First-principles data

When Y5MnGa3 (space group P63/mcm) is calculated with r2SCAN meta-GGA, the site magnetic moment (max.) is 4.31 μB, the J_s is 0.00 T, the unsigned degree of spin polarisation at E_F is 0.00 % and the min(E_non-FM) − E_FM is -47 meV per magnetic atom.
When Co1 Mn1 Sc1 (space group Imma) is calculated with r2SCAN meta-GGA, the site magnetic moment (max.) is 3.16 μB, the J_s is 0.94 T, the unsigned degree of spin polarisation at E_F is 26 % and the min(E_non-FM) − E_FM is 62 meV per magnetic atom.
We ran r2SCAN meta-GGA on Al1 Cr1 Ge15 Ru15 (space group R3) (remark: the magnetic order is undecided) and found that its site magnetic moment (max.) is 2.83 μB and its J_s is 0.08 T.
We ran r2SCAN meta-GGA on Mn2ZnN (space group Cmcm) and found that its site magnetic moment (max.) is 3.16 μB, its J_s is 0.00 T, its unsigned degree of spin polarisation at E_F is 0.00 % and its min(E_non-FM) − E_FM is -218 meV per magnetic atom.
We ran r2SCAN meta-GGA on Al4 Co25 (space group I-43m) and found that its site magnetic moment (max.) is 1.86 μB, its J_s is 1.55 T, its unsigned degree of spin polarisation at E_F is 65 % and its min(E_non-FM) − E_FM is 17 meV per magnetic atom.
We ran r²SCAN+rVV10 on EuAg2NiC16N12 (space group Pm) (remark: the magnetic order is undecided) and found that its site magnetic moment (max.) is 6.65 μB, its J_s is 0.18 T and its min(E_non-FM) − E_FM is 0.0 meV per magnetic atom.
When LaTiS3 (space group Pnma) is calculated with r2SCAN meta-GGA, the site magnetic moment (max.) is 0.68 μB, the J_s is 0.00 T and the min(E_non-FM) − E_FM is -13 meV per magnetic atom.
When Ba2 F6 V1 (space group P21/c) is calculated with r²SCAN+U (remark: the magnetic order is undecided), the site magnetic moment (max.) is 2.22 μB, the J_s is 0.23 T and the min(E_non-FM) − E_FM is 0.0 meV per magnetic atom.
We ran r2SCAN meta-GGA on O8 Ru1 Ti3 (space group Immm) and found that its site magnetic moment (max.) is 1.08 μB, its J_s is 0.00 T, its unsigned degree of spin polarisation at E_F is 0.00 % and its min(E_non-FM) − E_FM is -34 meV per magnetic atom.
When Ti8Ru13Ge7 (space group P4/nmm) is calculated with r2SCAN meta-GGA (remark: the magnetic order is undecided), the site magnetic moment (max.) is 0.43 μB, the J_s is 0.00 T, the unsigned degree of spin polarisation at E_F is 0.00 % and the min(E_non-FM) − E_FM is -4 meV per magnetic atom.
We ran r²SCAN+U on Ba1 Fe8 O24 Sr11 (space group P4mm) and found that its site magnetic moment (max.) is 3.76 μB, its J_s is 0.00 T and its min(E_non-FM) − E_FM is -199 meV per magnetic atom.
We ran r2SCAN meta-GGA on Ti3 W1 (space group Fm-3m) and found that its site magnetic moment (max.) is 0.98 μB, its J_s is 0.38 T, its unsigned degree of spin polarisation at E_F is 16 % and its min(E_non-FM) − E_FM is 35 meV per magnetic atom.
When La4Cu3Si3HI (space group P3m1) is calculated with r2SCAN meta-GGA (remark: the magnetic order is undecided), the site magnetic moment (max.) is 0.07 μB, the J_s is 0.03 T and the unsigned degree of spin polarisation at E_F is 35 %.
We ran r2SCAN meta-GGA on Fe5 Ga2 Sb2 (space group P42/m) and found that its site magnetic moment (max.) is 2.84 μB, its J_s is 1.01 T, its unsigned degree of spin polarisation at E_F is 1 % and its min(E_non-FM) − E_FM is 13 meV per magnetic atom.
We ran r2SCAN meta-GGA on RuOF2 (space group C2/c) and found that its site magnetic moment (max.) is 0.61 μB, its J_s is 0.00 T and its min(E_non-FM) − E_FM is -70 meV per magnetic atom.
When Co1 Mn4 Sb2 (space group I4/mcm) is calculated with r2SCAN meta-GGA, the site magnetic moment (max.) is 3.64 μB, the J_s is 1.51 T, the unsigned degree of spin polarisation at E_F is 3 % and the min(E_non-FM) − E_FM is 46.7 meV per magnetic atom.
We ran r²SCAN+rVV10 on Ag16 Cd7 I2 Mn2 S6 Sn7 Te24 (space group Cm) (remark: the magnetic order is undecided) and found that its site magnetic moment (max.) is 4.35 μB, its J_s is 0.00 T and its min(E_non-FM) − E_FM is -1 meV per magnetic atom.
We ran r2SCAN meta-GGA on VWSn (space group Cmcm) and found that its site magnetic moment (max.) is 1.26 μB, its J_s is 0.26 T, its unsigned degree of spin polarisation at E_F is 13 % and its min(E_non-FM) − E_FM is 12.1 meV per magnetic atom.
When MgNiTi3SnO10 (space group P-1) is calculated with HSE06 hybrid DFT (remark: the magnetic order is undecided), the site magnetic moment (max.) is 1.70 μB, the J_s is 0.00 T and the min(E_non-FM) − E_FM is -1 meV per magnetic atom.
We ran r2SCAN meta-GGA on O32 Si1 Sn2 Tc1 Zr12 (space group C2) (remark: the magnetic order is undecided) and found that its site magnetic moment (max.) is 1.67 μB, its J_s is 0.07 T and its min(E_non-FM) − E_FM is 0.0 meV per magnetic atom.
When Al11 O24 V4 (space group R3) is calculated with HSE06 hybrid DFT (remark: the magnetic order is undecided), the site magnetic moment (max.) is 1.52 μB, the J_s is 0.17 T and the min(E_non-FM) − E_FM is -1 meV per magnetic atom.
We ran r²SCANh on silver chromium diselenide (space group R3m) and found that its site magnetic moment (max.) is 2.99 μB, its J_s is 0.00 T and its min(E_non-FM) − E_FM is -2 meV per magnetic atom. In the lab, AgCrSe2 (R3m) shows an ordered moment of 2.55 μB (for Cr, powder neutron diffraction) and a saturation moment per atom of 0.7 μB (hexagonal delafossite-type, polar R3m, single crystal, in a saturating field, pulsed-field magnetization).
We ran r²SCAN+U on As2 Ni1 O6 (space group P-31m) and found that its site magnetic moment (max.) is 1.75 μB, its J_s is 0.00 T and its min(E_non-FM) − E_FM is -6 meV per magnetic atom. When As2 Ni1 O6 (P-31m) is measured, the ordered moment is 2.11 μB (for Ni).
When Li5Ta24Se49 (space group P3m1) is calculated with r²SCAN+rVV10 (remark: the magnetic order is undecided), the site magnetic moment (max.) is 0.38 μB, the J_s is 0.04 T and the unsigned degree of spin polarisation at E_F is 19 %.